Simulation summary

formula; symmetry; system; experimental value; functional; remark; highest-frequency Γ mode without LO–TO splitting [cm⁻¹]
lithium niobium sulfide (Li₃NbS₄); P4̄3m; +0.75% biaxial strain in the (001) plane; -; optB88-vdW; without LO-TO splitting; 481
alpha-Li₃N; -; +1% biaxial strain in the (0001) plane; -; DFT-PBE; without LO-TO splitting; 671
Ag2Cu2OS; Cmm2; -; -; SevenNet-l3i5 (machine-learned potential); "doubtful: it relaxed to a cell whose proportions differ from the given one's by over 8%; without LO-TO splitting"; 524
cubic GaAs; -; -1.5% uniaxial strain along [111]; unstrained GaAs (F-43m): highest zone-centre phonon 269.1 cm⁻¹ (polycrystal, 295 K, micro-Raman); PET-OMAD-S (machine-learned potential); without LO-TO splitting; 262
C40 WSi₂; -; -; WSi2 (I4/mmm): highest zone-centre phonon 450 cm⁻¹ (film, Raman scattering); DFT-r2SCAN; without LO-TO splitting; 421
Pt₂GeSi; Pmn2₁; -; -; SevenNet-l3i5 (machine-learned potential); without LO-TO splitting; 363
Ge₂ZrTiO₆; P4mm; -; -; MACE-MPA-0 (machine-learned potential); without LO-TO splitting; 846
WGeSi; I4mm; -; -; DFT-PBE; without LO-TO splitting; 354
zirconium sulfide (ZrS₂); P4₂/nmc; -; ZrS2 (P-3m1): highest zone-centre phonon 335 cm⁻¹ (Raman at room temperature); DFT-PBEsol; without LO-TO splitting; 369
intermetallic Ni₃Au₃Sn₂; Pm; -; -; PET-OMat-S (machine-learned potential); without LO-TO splitting; 203
osbornite (TiN); -; +1% uniaxial strain along [111]; -; MEAM (force field); without LO-TO splitting; 473
hafnium niobium nitride (Hf₄NbN₅); I4/mmm; -; -; PET-OMat-S (machine-learned potential); without LO-TO splitting; 564
SiSn; Fm3̄m; -; -; DFT-r2SCAN; without LO-TO splitting; 185
Al₄P₃Sb; Cm; -; -; DFT-r2SCAN; without LO-TO splitting; 436
indium gallium phosphide (InGaP₂); P3m1; -; InGaP2 (alloy, F-43m): highest zone-centre phonon 372 cm⁻¹ (infrared transmission); DFT-PBE; without LO-TO splitting; 338
intermetallic AuAg₂In; Fm3̄m; -; -; MACE-MPA-0 (machine-learned potential); without LO-TO splitting; 131